Simulation summary

ordered In₀.₄Ga₀.₄Al₀.₂Sb in No. 160, germanium-for-aluminum substitution (GeAl), 1 in 4 by r2SCAN+D3(BJ)-ATM (remark: doubtful: it includes the strain energy of another functional's geometry) → substitutional energy 1.1 eV
MoSSe in No. 8 by GFN1-xTB (tight binding) (remark: doubtful: it relaxed to a cell whose proportions differ from the given one's by over 8%) → calculated largest energy gap near the Fermi level 0.801 eV, calculated gap between the highest occupied and lowest unoccupied levels 0.801 eV [experiment: MoSSe (P3m1): optical gap = 1.68 eV (film, 1 layer, photoluminescence)]
ordered In₀.₇₅Ga₀.₂₅N in No. 8, (010) face, 5.2 Å film by PBE → surface energy γ 1.3 J m-2
defect chalcopyrite mercury gallium selenide, neutral selenium on the gallium site (SeGa) (site 2 of 2), 35-atom cell by r2SCAN+D4 (remark: doubtful: the result may have an error that comes from the set-up or the analysis) → max. atomic spin moment ms 0.243 μB
Ta3N5, (001) film, about 10 Å thick, with Sb for the outermost Ta by r²SCAN → electron affinity (EA) 4.4 eV
CsCNS in No. 62, (100) face, 15.9 Å film by revTPSS (remark: doubtful: it includes the strain energy of another functional's geometry) → surface energy γ 0.1 J m-2
ordered Ga₀.₅Al₀.₅P in No. 156, magnesium-for-aluminum substitution (MgAl) (site 2 of 3), 1 in 9 by LDA (remark: doubtful: it includes the strain energy of another functional's geometry) → substitutional energy 1.4 eV
cubic KBH4 in F-43m, (001) surface, 10.0 Å film by PBE → calculated min. direct gap 5.769 eV
Ge (germanium) by PBE → largest normal-mode wavenumber at the simulation cell's Brillouin-zone center 272.1 cm⁻¹
SrAg₂ in No. 74 by PBEsol → mean atomic volume 25 A^3/atom [experiment: volume = 25.57 Å³/atom (diffraction)]
CaMg₂Sb₂ in No. 164, (0001) face, 22.7 Å film by PET-MAD-S 1.6 (machine-learned potential) → surface energy γ 0.6 J m-2
Th₂CoN₃ in No. 71, (100) face, 3.5 Å film by r²SCAN (remark: doubtful) → work function Φ 2.8 eV
Ga₃As₂Sb in No. 119, (100) face, 10.3 Å film by HSEsol → electron affinity (EA) 4.0 eV
Al₈C₃Si₃ in No. 2, neutral silicon monovacancy (VSi) (7-fold site), 28-atom cell by PBEsol → electronic density of states near the Fermi level (within about 0.4 eV) 0.265 states/eV per atom
Ca₃MgF₈ in No. 221 by r²SCAN → heat of formation -4.1 eV/atom
In₂GaAs₂Sb in No. 156, (112̄0) face, 4.3 Å film by PBE+D4 → calculated band gap 1.4 eV